Calculated properties

HSE06@PBE run on hexagonal MoSSe (P-6m2), under +3.6% shear between [1-100] and [11-20] finished: calculated E_g = 1.20 eV [experiment: MoSSe (P3m1): optical gap = 1.78 eV (film, 1 layer, 0 K, photoluminescence of the neutral exciton)]
PBE+D3(BJ) run on Hf2SnS6 (P-3m1) finished: direction-averaged hole mass m_h (harmonic mean) = 0.729 m_e
GGA-PBEsol run on monoclinic BiAl3As2O12 (C2) finished: electron effective mass m* = 1.89 m_e
r2SCAN+D3(BJ) run on trigonal ZrSSe (P-3m1) finished: calculated minimum vertical band gap = 1.020 eV
GGA-PBEsol run on α-gallium, (100) biaxial strain, ε = +0.5% (remark: doubtful: the k-mesh, or the interpolation on it, may be too coarse) finished: strain energy per atom = 0.305 meV/atom, average in-plane normal stress (+ tensile, − compressive) = 0.396 GPa
PET-MAD-S 1.6+D3(BJ) (machine-learned potential) run on monoclinic ordered MoS1.75Se0.25 (Cm), +1% axial strain in the [010] direction finished: volume per atom = 18.3 Å^3/atom
SCAN run on monoclinic AlAgSSe (Cc) finished: direction-averaged hole mass m_h (harmonic mean) = 0.597 m_e
MACE-MPA-0 (machine-learned potential) run on orthorhombic NiPtFe (Imm2) finished: E_f = -0.17 eV/atom
GGA-PBEsol run on double perovskite ZnSr2TeO6 (I4/m) (remark: doubtful) finished: direction-averaged hole mass m_h (harmonic mean) = 1.803 m_e
GLLB-SC run on orthorhombic CdCaAsI (Pmm2), at p = 1 GPa finished: electron effective mass m* = 0.23 m_e
rigid-ion Morse (force field) run on Ca2SnTiO6 (P4/mmm) finished: volume per atom = 12.2 Å^3/atom
HSE06 run on Sc2SeTe2, isolated sheet (remark: doubtful) finished: ionization potential = 5.72 eV
PET-MAD-S 1.6 (machine-learned potential) run on tungsten diselenide (WSe2), isolated sheet finished: average two-dimensional elastic modulus E_2D = 108.5 N/m
PET-MAD-S 1.6 (machine-learned potential) run on monoclinic Ga5BAs6 (Cm) finished: volume per atom = 21.0 Å^3/atom
GGA-PBEsol run on perovskite potassium nickel trifluoride, +1.5% biaxial strain in (001), no Poisson relaxation (remark: not the ground state) finished: maximum local spin moment = 1.725 μB [experiment: unstrained KNiF3 (perovskite, Pm-3m): ordered moment = 2.2 μB (for Ni)]
GGA-PBEsol run on TlBiS2 (R-3m) finished: ρ_calc = 7.581 g cm⁻³, nearest-neighbor distance averaged over all atoms = 2.904 angstrom, a = 4.085 angstrom, lattice constant c = 21.71 angstrom, mean bond length between the Bi site and its 6 nearest neighbours = 2.830 angstrom [experiment: a = 4.15 Å (rhombohedral)]
HSE03 run on cubic HfOSe (F-43m) finished: calculated minimum vertical band gap = 1.757 eV
GFN1-xTB (tight binding) run on fcc iridium (Fm-3m), at p = 1.5 GPa finished: volume per atom = 15.1 Å^3/atom [experiment: Ir (Fm-3m) at ambient pressure: volume = 14.15 Å³/atom (diffraction)]
MS2 run on orthorhombic Cr2ThB6 (Immm) finished: electronic density of states near the Fermi level (within about 0.2 eV) = 0.313 states/eV per atom
LDA run on tetragonal tungsten disulfide (WS2) (P42/mnm) finished: volume per atom = 17.8 Å^3/atom [experiment: WS2 (R3m): volume = 17.74 Å³/atom (diffraction)]
rev-vdW-DF2 run on CoBi2Te4 (R-3m) finished: net magnetization = 0.14 μB per atom
GGA-PBE run on trigonal Al2BN3 (P3m1), at p = 8 GPa finished: direction-averaged hole mass m_h (harmonic mean) = 0.863 m_e
LDA run on rhombohedral zirconium germanate (ZrGeO4) (R-3m), under +1.2% shear between [1-100] and [0001] (remark: doubtful) finished: direction-averaged hole mass m_h (harmonic mean) = 2.422 m_e
GGA-PBEsol run on orthorhombic ordered Zn0.5Cd0.5Se0.5Te0.5 (Pmm2), uniaxial strain ∥ [010]: +2%, transverse dimensions constant finished: electron effective mass m* = 0.06 m_e
GGA-PBE run on tetragonal Ta5Ge3 (I4/mcm), (001) biaxial strain, ε = -0.75% finished: electronic density of states near the Fermi level (within about 0.4 eV) = 0.385 states/eV per atom, strain energy per atom = 2.191 meV/atom, average in-plane normal stress (+ tensile, − compressive) = -2.829 GPa
LDA run on CuSnO2 (P4mm), +1% biaxial strain in the (001) plane finished: volume per atom = 14.7 Å^3/atom
LDA run on cubic GaRhLi2 (F-43m), (001) biaxial strain, ε = +3% finished: electronic density of states near the Fermi level (within about 0.2 eV) = 0.333 states/eV per atom, average electron speed at the Fermi level = 7.502 10⁵ m/s
vdW-DF-cx run on tetragonal CuGeO2 (P4/nmm) finished: volume per atom = 12.9 Å^3/atom
MACE-MPA-0 (machine-learned potential) run on orthorhombic Si2Mo2CN (Cmmm) (remark: doubtful: it relaxed to a cell whose proportions differ from the given one's by over 8%) finished: volume per atom = 11.5 Å^3/atom
PBE+D3(BJ) run on tetragonal ordered Cs0.5Rb0.5I (P4/mmm) finished: lowest zone-center optical phonon frequency (negative if imaginary) = 36.16 cm^-1
GGA-PBE run on orthorhombic Co3YAs3 (Ama2) finished: calculated band gap on the k-point mesh, which may exceed the true gap (0 if below 0.1 eV) = 0.00 eV
LDA run on rhombohedral AlAuC2O6 (R-3) finished: ρ_calc = 5.739 g cm⁻³, nearest-neighbor distance averaged over all atoms = 1.462 angstrom, a = 4.632 angstrom, lattice constant c = 16.07 angstrom, mean bond length between the Au site and its 6 nearest neighbours = 2.455 angstrom